First-principles data

compound & space group & system & measured & theory & result \\
\hline
Sc2O3 & R-3c & - & Sc2O3 (Ia-3): volume = 11.96 Å³/atom (diffraction) & r2SCAN & average volume per atom 11.7 Å3/atom \\
scheelite-type ZrGeO4 & - & - & - & r2SCAN & heat of formation -2.80 eV per atom \\
cubic perovskite CsPbBr3 & - & - & - & r²SCAN+rVV10 & net spin moment 0.00 Bohr magnetons per atom \\
elpasolite Cs2LiYCl6 & - & - & band gap = 7.5 eV (estimate from optical spectroscopy) & HSE06 & computed minimum direct energy gap 6.33 eV \\
Cs2KYI6 & Fm-3m & - & - & r²SCAN+rVV10 & shear modulus G 5 GPa; Young's modulus 14 GPa \\
Cr3Si & Pm-3n & - & - & r2SCAN & net spin moment 0.00 Bohr magnetons per atom \\
CaBeGe & P-6m2 & - & - & r2SCAN & average volume per atom 19.5 Å3/atom \\
reidite (ZrSiO4) & I41/a & - & - & r2SCAN & CBM effective mass 7.05 m₀ \\
CaPtSi & P213 & (201) facet & - & r2SCAN & γ_surf 1.23 J m⁻² \\
MoH2 & Fm-3m & - & - & r²SCAN with the coupling to phonons & γ (r2SCAN) 5.36 mJ/(mol K²) \\
Ba2BiI & R-3m & - & - & r²SCAN+rVV10 & highest ²⁰⁹Bi NQR frequency 20.2 MHz \\
InAl3 & Pm-3m & - & - & r2SCAN & average volume per atom 18.4 Å3/atom \\